Calculated properties

Within PBEsol, MoCrSb$_4$ (No. 8) (ε$_{biax}$ = -1.2% in the (001) plane) is found to have a volume of 20.2 Å^3/atom.

Within HSE06, SbIn$_3$S$_4$Te$_2$ (No. 8) (uniaxial [001] strain of -0.8%) is found to have a volume of 33.0 Å^3/atom.

Ni2Ag4Cu3Sn3 (P3m1) was studied in PBEsol, where its volume equals 15.6 Å^3/atom.

WNi8 (I4/mmm) was studied in HSE06, where its volume equals 10.9 Å^3/atom.

Within SOGGA, MoMn$_3$Te$_4$ (No. 215) (remark: doubtful) is found to have a volume of 24.0 Å^3/atom.

Within PET-MAD-S 1.6 (machine-learned potential), LaPt$_2$As (No. 122) is found to have a volume of 24.0 Å^3/atom.

Co$_2$Ag$_2$Ir$_3$ (No. 8) (ε$_{biax}$ = +0.8% in the (001) plane) was studied in r2SCAN (remark: doubtful), where its volume equals 14.6 Å^3/atom.

Within HSE06, Sr$_2$Pd$_4$ZnPb$_3$ (No. 115) is found to have a volume of 24.0 Å^3/atom.

Within PBEsol, Lu$_6$Te$_2$S (No. 12) is found to have a volume of 26.5 Å^3/atom.

Within PET-OMat-S (machine-learned potential), TlHBr$_2$ (No. 140) is found to have a volume of 29.7 Å^3/atom.

InAl3Sb2As2 (R3m) (-0.75% biaxial strain in the (0001) plane) was studied in HSE06, where its volume equals 27.0 Å^3/atom.

Within PBEsol, Cd4ScAlO7 (P63/mmc) is found to have a volume of 13.8 Å^3/atom.

Within HSE06, Mo3Pt5 (P4/mmm) is found to have a volume of 15.0 Å^3/atom.

Pt$_4$Ag$_3$Sn (No. 139) (ε$_{biax}$ = +2.4% in the (110) plane) was studied in SG4, where its volume equals 16.4 Å^3/atom.

ZrIrCo (Imma) (-1.5% biaxial strain in the (010) plane) was studied in PBEsol, where its volume equals 14.5 Å^3/atom.

Within r2SCAN, Mg4Hg4S7Se (P3m1) is found to have a volume of 24.8 Å^3/atom.

VTi$_2$Si$_3$C$_6$ (No. 156) (at 4 gigapascals) was studied in r2SCAN, where its volume equals 11.2 Å^3/atom.

MnPtTe (No. 160) (uniaxial [1$\bar{1}$00] strain of -1.5%) was studied in PBEsol, where its volume equals 20.2 Å^3/atom.

CoNi$_2$In$_4$ (No. 166) was studied in r2SCAN, where its volume equals 18.8 Å^3/atom.

Bi$_2$O$_3$ (No. 160) was studied in HSE06+D3, where its volume equals 18.9 Å^3/atom. In experiments on Bi2O3 (P-421c), the volume is 16.91 Å³/atom (diffraction).

Within GFN1-xTB (tight binding), Pd$_8$Al (No. 139) (at 1.5 gigapascals) is found to have a volume of 15.3 Å^3/atom.

Within MACE-MPA-0 (machine-learned potential), Zr$_2$RuGe$_2$ (No. 127) (uniaxial [110] strain of -1%) (remark: doubtful: it relaxed to a cell whose proportions differ from the given one's by over 8%) is found to have a volume of 17.4 Å^3/atom.

KTlCl$_4$ (No. 88) (ε$_{biax}$ = +3% in the (100) plane) was studied in PBEsol, where its volume equals 31.0 Å^3/atom. Experimentally, unstrained KTlCl4 (I41/a) has a volume of 30.33 Å³/atom (diffraction).

Within LDA, Sc4P3S (Cmmm) is found to have a volume of 17.4 Å^3/atom.

MgY$_2$GaO (No. 123) was studied in r2SCAN, where its volume equals 19.0 Å^3/atom.

Within r2SCAN+D3(BJ), Ti$_6$PdSn (No. 143) is found to have a volume of 16.6 Å^3/atom.

SnSi$_2$O$_6$ (No. 21) was studied in r2SCAN, where its volume equals 16.2 Å^3/atom.

MoW5Ir4Ni2 (Cm) was studied in PBEsol, where its volume equals 14.3 Å^3/atom.

Ba$_2$SnTiO$_6$ (No. 225) (uniaxial [110] strain of -4.5%) was studied in r2SCAN, where its volume equals 13.1 Å^3/atom.

Within r2SCAN, NaHg$_2$LaP$_2$ (No. 164) is found to have a volume of 23.7 Å^3/atom.

YBr$_3$ (No. 148) was studied in MACE-MPA-0+D3(BJ) (machine-learned potential), where its volume equals 34.5 Å^3/atom.

CuIn$_2$AlO$_5$ (No. 156) was studied in rev-vdW-DF2, where its volume equals 12.2 Å^3/atom.